LDA run on AlGa2As2Sb (space group P3m1, trigonal) finished: lowest optical phonon at the zone centre (negative if imaginary) = 48.08 cm⁻¹
WC run on Ru4NbTaTi2 (space group P4/mmm, tetragonal), under uniaxial strain of +2% in the [110] direction finished: calculated band gap = 0.00 eV
r²SCAN run on Si2CGe (space group Pm, monoclinic), (001) in-plane biaxial strain of -2.25%, no out-of-plane cell relaxation finished: density of states within about 0.4 eV of the Fermi level = 0.118 states/eV per atom
PET-OMat-S (machine-learned potential) run on B3 ZnO, (110) plane strained biaxially by -4.5% finished: lowest optical phonon at the zone centre (negative if imaginary) = 382.6 cm⁻¹
r²SCAN run on GeSe2 (space group I-42d) finished: calculated band gap = 1.93 eV [observed: GeSe2 (amorphous): optical gap = 2.18 eV (298 K, Tauc gap)]
PET-OMat-S (machine-learned potential) run on Mg2CdSe3 (space group P-3m1, trigonal) finished: energy of formation = -0.97 eV per atom
mBJ run on ZrO2 (space group P42/nmc) finished: mean electron mass = 1.02 electron masses
GW (G0W0@LDA) run on CuLiO2 (space group C2/m, monoclinic), 5 GPa finished: calculated band gap = 1.54 eV
GGA-PBE run on alpha-WC, in the WN lattice (remark: without LO-TO splitting) finished: top optical phonon = 607 cm⁻¹
GGA-PBEsol run on SnPbO3 (space group R3c, rhombohedral) finished: volume = 13.6 Å³ per atom [observed: SnPbO3 (Fd-3m): volume = 15.39 Å³/atom (diffraction)]
GGA-PBEsol run on ordered In0.25Al0.75N (space group P3m1, trigonal), (0001) plane strained biaxially by -2% finished: strain normal to the (0001) plane = 1.137 %
GGA-PBE run on Cd3Cu3P4 (space group P-42m), at 8 GPa finished: lattice constant a = 5.697 Å, lattice constant c = 5.570 Å, density = 5.986 g/cm³, mean distance to the nearest neighbour = 2.396 Å, shortest distance from Cu to its first shell of neighbours = 2.300 Å, longest distance from Cu to its first shell of neighbours = 2.302 Å
PET-MAD-S 1.6 (machine-learned potential) run on InCuS2 (space group Pmn2_1, orthorhombic) finished: energy of formation = -0.59 eV per atom [observed: InCuS2 (I-42d): formation enthalpy = -221.7 kJ/mol, or -0.5744 eV/atom]
r²SCAN run on FeTeSe (space group Pmn21) finished: elastic Debye temperature = 413.6 K
rSCAN run on MoSnSe4 (space group P3m1, trigonal) (remark: doubtful: it includes the strain energy of another functional's geometry) finished: energy of formation = -0.35 eV per atom
SevenNet-0 (machine-learned potential) run on CrHfN2 (space group P-6m2, hexagonal) finished: lowest optical phonon at the zone centre (negative if imaginary) = -96.50 cm⁻¹